Simulation summary

## VB in Fm-3m
GGA-PBEsol results
volume: 9.6 Å³/atom
measured: VB (Cmcm): volume = 9.43 Å³/atom (diffraction)

## ordered In0.75Al0.25P0.5As0.5 in R3m
GGA-PBEsol results
volume: 25.4 Å³/atom

## AgInNb2O7 in I-4m2, at 2.5 GPa
PET-MAD-S 1.6+D3(BJ) (machine-learned potential) results
volume: 13.7 Å³/atom

## YTlTe2 in I4/mcm
GGA-PBEsol results
density: 7.043 g/cm³
mean distance to the nearest neighbour: 3.116 Å
lattice constant a: 8.156 Å
lattice constant c: 7.776 Å
mean distance from the Y site to its 4 nearest neighbours: 2.977 Å
measured: YTlTe2 (monoclinic): density = 6.7 g/cm³ (X-ray density)

## CrMoN2 in P-3m1, +2.4% biaxial strain in the (0001) plane
WC results
remark: doubtful
density of states within about 0.2 eV of the Fermi level: 0.721 states/eV per atom
mean Fermi velocity: 4.038 10⁵ m/s

## TlInS2 in I4/mcm, on the lattice of TlInSe2
r²SCAN results
mean distance to the nearest neighbour: 2.754 Å
mean distance from the S site to its 2 nearest neighbours: 2.521 Å

## ordered InAs0.5P0.5 in P3m1
GFN1-xTB (tight binding) results
volume: 27.3 Å³/atom

## ordered Ge0.3Si0.7 in Imm2
PET-OMAD-S (machine-learned potential) results
shear modulus (Hill average): 47.28 GPa
Young's modulus (Hill average): 118.8 GPa
Poisson's ratio (Hill average): 0.256
Vickers hardness (empirical estimate): 7.139 GPa
longitudinal speed of sound in a polycrystal: 6.586 km/s
transverse speed of sound in a polycrystal: 3.772 km/s